Simulation summary

Crystal & Space group & Case & Functional & Remark & Result & lab value \\
\hline
α-PbO2-type titania & - & - & mBEEF & - & volume per atom 10 Å3/atom & TiO2 (P42/mnm): volume 10.41 Å³/atom (diffraction) \\
TiS3 & Cmcm & - & PET-MAD-S 1.6+D3(BJ) (machine-learned potential) & without LO-TO splitting & highest-frequency Γ mode without LO–TO splitting 573 1/cm & TiS3 (type B, P21/m): highest zone-centre phonon 559 cm⁻¹ (Ag diatomic stretching mode, Raman scattering) \\
ordered Mg0.6Zn0.4O & No. 139 & at p = 6 GPa & rigid-ion Morse (force field) & - & volume per atom 9 Å3/atom & - \\
NiNbP2 & No. 194 & with the lattice vectors of NiMoP2 & r2SCAN meta-GGA & - & computed band gap 0.0 eV & - \\
MgNb2O6 & Pbcn & - & DFT (PBEsol) & without LO-TO splitting & highest-frequency Γ mode without LO–TO splitting 892 1/cm & MgNb2O6 (Pbcn): highest zone-centre phonon 906.8 cm⁻¹ (powder, doped, Raman) \\
MgZn2In2Se6 & P1 & +2% biaxial strain in the (100) plane & HSE06 hybrid DFT & - & softest optical mode frequency at q = 0 (negative if unstable) 47.96 1/cm & - \\
InGa3As2Sb2 & No. 160 & - & r2SCAN meta-GGA & - & softest optical mode frequency at q = 0 (negative if unstable) 32.65 1/cm & - \\
RuAl3 & No. 59 & with the lattice vectors of AgAl3 & PBEsol+DMFT & - & computed band gap 0.0 eV & - \\
Y2InGaN4 & No. 38 & - & r2SCAN+D3(BJ)-ATM & - & ΔE_f -0.9 eV atom⁻¹ & - \\
Ruddlesden-Popper Ba2ZrO4 & I4/mmm & - & DFT (PBEsol) & - & volume per atom 17 Å3/atom & volume 17.16 Å³/atom (diffraction) \\
ordered Sn0.25Ge0.75O & No. 1 & +0.75% isotropic strain within the (001) plane & r2SCAN meta-GGA & - & computed smallest direct gap 2.192 eV & - \\
antiperovskite Ca3SnO & No. 221 & -4.5% strain applied along the [111] axis & CHGNet 0.3.0 (machine-learned potential) & - & energy difference ΔE with respect to the unstrained lattice 8.743 meV per atom; uniaxial stress (tension positive) -2.859 GPa & - \\